Simulation summary

At the PET-OMATPES (a learned potential that was trained on r2SCAN), at its own relaxed structure and not DFT's level, zinc-blende HgSe (F$\bar{4}$3m) shows an energy of formation of -0.24 eV per atom. As measured, it has a formation enthalpy of -59.413 kJ/mol, or -0.30789 eV/atom (sphalerite, 298 K). According to vdW-DF-cx, CaMgSi$_2$O$_6$ diopside has an energy of formation of -3.05 eV per atom. In the lab, it shows a formation enthalpy of -3210.8 kJ/mol, or -3.3277 eV/atom (diopside, 298.15 K). According to DFT (LDA), Ag3PO4 (P-43n) has a volume of 12.7 Å³ per atom. In the lab, it shows a volume of 13.68 Å³/atom (diffraction). At the MS2 level, BaV$_6$O$_{11}$ (P6$_3$/mmc) shows an energy of formation of -2.67 eV per atom. According to DFT-PBE, NiAs-type PtSn (P6$_3$/mmc) has an energy of formation of -0.57 eV per atom. When it is measured, the formation enthalpy is -117.2 kJ/mol (298 K, direct calorimetry). At the HSE06+D3 level, half-Heusler LiZnN shows a volume of 9.2 Å³ per atom. Experiment gives LiZnN (F-43m) a volume of 9.67 Å³/atom (diffraction). According to B3LYP, Tl2O (R-3m) (remark: it relaxed far from the starting structure) has a volume of 46.5 Å³ per atom. Measurements on it find a volume of 22.51 Å³/atom (diffraction). According to vdW-DF3-opt2, NaVSi$_2$O$_6$ pyroxene has a volume of 10.7 Å³ per atom. Experimentally, NaVSi2O6 (C2/c) has a volume of 10.67 Å³/atom (296 K, diffraction). At the BEEF-vdW level, ThO$_2$ (Fm$\bar{3}$m) shows a volume of 14.9 Å³ per atom. In experiments on ThO2 (Fm-3m), the volume is 14.63 Å³/atom (diffraction). At the BEEF-vdW level, YbAs (Fm-3m) shows a bulk modulus of 52 GPa. In the lab, it shows a bulk modulus of 85 GPa (295 K, synchrotron powder X-ray diffraction under pressure). According to BLYP, hexagonal La$_2$O$_3$ (P$\bar{3}$m1) has an elastic constant C33 of 128 GPa, an elastic constant C44 of 49.4 GPa and an elastic constant C66 of 37.6 GPa. At the DFT-r2SCAN level, CaTe$_2$O$_5$ (P2$_1$/c) (remark: of the electrons alone, at long wavelengths) shows a birefringence of 0.169.